First-principles data

Formula; Space group; Case; Functional; Remark; Result; experiment
ordered InP0.2As0.8; I-4m2; -; PBEsol; -; "ρ_calc 5.427 g/cm³; mean distance to the closest neighbouring atom 2.614 Å; unit-cell parameter a 4.291 Å; cell length c 30.07 Å; average nearest-neighbor distance at the 4-coordinate In site 2.620 Å"; -
Ga2SbF; R-3m; -; PBE; -; frequency of the lowest Γ-point optical mode (negative values denote imaginary frequencies) -88.84 cm-1; -
WSSe; -; free-standing 2D crystal, uniaxially strained by +1% along a shortest lattice vector; vdW-DF-C09; -; electron affinity χ 3.75 eV; -
Sr2BiTaO6; Pmm2; at 6 GPa; LDA; doubtful; directionally averaged hole effective mass (harmonic mean) 1.138 m_0; -
MgCdZn2S4; P3m1; +0.5% biaxial strain in the (0001) plane; HSE06@PBE; -; calculated min. direct gap 2.901 eV; -
ordered Hf0.5Zr0.5GeO4; I-4; -1.5% [110] uniaxial strain; LDA; -; calculated E_gap 3.70 eV; -
Mg3HgO4; Cm; -; PBEsol; -; average nearest-neighbor distance at the 5-coordinate Hg site 2.409 Å; -
NaLiMn2O3; P212121; -; PBE+U; -; mean atomic volume 12.7 Å3/atom; -
BaPbV2Se6; P-6m2; 6 GPa; PW91; -; "near-Fermi-level density of states (DOS, window half-width ≈ 0.2 eV) 0.738 states/eV per atom; spin polarization ratio near the Fermi energy 63.36 %; maximum spin magnetic moment on a single atom 0.540 μB"; -
LuGaAl2O6; C2/m; -; PBEsol; -; CBM effective mass 0.37 m_0; -
cesium hexabromoselenate(IV); Fm-3m; (001) biaxial strain, ε = +1%; LDA; -; calculated E_gap 1.65 eV; -
TiVO4; I-4m2; (110) biaxial strain, ε = +1%; PBE; -; total magnetic moment per atom 0.17 μB/atom; -
TaWSe4; Pmmn; -; LDA; doubtful; near-Fermi-level density of states (DOS, window half-width ≈ 0.4 eV) 0.458 states/eV per atom; -
Zn2HfSnO6; R3; -; SevenNet-0 (machine-learned potential); -; "G_VRH 68.65 GPa; polycrystalline Young's modulus (Hill) 181.9 GPa; elastic constant C11 285.9 GPa; elastic constant C12 144.6 GPa; elastic constant C13 119.1 GPa; elastic constant C33 232.1 GPa"; -
Ge2BiSc3Te8; Pm; -; HSE06; -; calculated min. direct gap 0.723 eV; -
ordered PbS0.5Se0.5; P4/nmm; (001) biaxial strain, ε = +1.5%; r2SCAN; -; "directionally averaged hole effective mass (harmonic mean) 0.160 m_0; E_strain 5.353 meV atom⁻¹; ⟨σ∥⟩ (tension positive) 1.995 GPa"; -
PtNiGeSi; Pm; (010) biaxial strain, ε = -1%; r2SCAN; -; near-Fermi-level density of states (DOS, window half-width ≈ 0.2 eV) 0.333 states/eV per atom; -
Sc2LuAlO6; P-6m2; -; HSE06; -; calculated E_gap 5.30 eV; -
ordered Cd0.25Zn0.75O; Cm; (001) biaxial strain, ε = +2.25%; PBEsol+D3(BJ); -; calculated E_gap 0.17 eV; Cd0.25Zn0.75O (alloy, P63mc): band gap = 2.46 eV (film, near-band-edge luminescence)
GaVC2; P63mc; -; r2SCAN; doubtful: it includes the strain energy of another functional's geometry; E_f 0.28 eV/atom; -
HfZr2NbO8; P-4m2; at 4 GPa; PBE; doubtful; near-Fermi-level density of states (DOS, window half-width ≈ 0.4 eV) 0.251 states/eV per atom; -
Pb2SnTiO6; P4mm; (001) biaxial strain, ε = -1.5%; PBEsol; -; "E_strain 4.204 meV atom⁻¹; ⟨σ∥⟩ (tension positive) -3.160 GPa"; -
CuInBr4; P2/m; -; LDA; -; incompressibility 25 GPa; -
beta-manganese(IV) oxide; P42/mnm; -; LDA; not the ground state; maximum spin magnetic moment on a single atom 2.877 μB; ordered moment = 2.34 μB (for Mn)